First-principles data

Crystal  Space group  Case  Theory  Remark  Electron effective mass [m_e]  observed
CdMg3ZnO5  #1  -  r²SCAN  -  0.31  -
LiTlCl4  #12  sheet, 2 monolayers  HSE06+D3  -  0.53  -
Be2GeSiAsP3  #1  -  r²SCAN  -  0.32  -
Sn5S8Se2  C2/m  sheet, 1 layer  HSE06+D3(BJ)  doubtful  0.41  -
GaSiGe2C3N  #6  -  TASK  -  0.34  -
PbHg3Se4  #31  -  GGA-PBEsol  doubtful  0.98  -
Cd2SnO4  #12  -  r2SCAN+rVV10  -  0.19  Cd2SnO4 (Fd-3m): electron mass 0.22 m_e (film, method of four coefficients)
ordered Ba0.75Ca0.25Te  #65  -  HLE17  doubtful  0.48  -
Cs2I3BrF2  I4mm  -  PBEsol+D3(BJ)  -  0.41  -
MnAlSi  #62  -  r²SCAN  doubtful  1.04  -
CrSeI  #11  -  HSE  doubtful  0.54  -
HgTeCl  #2  sheet, 4 monolayers  r2SCAN+D3(BJ)  -  0.20  -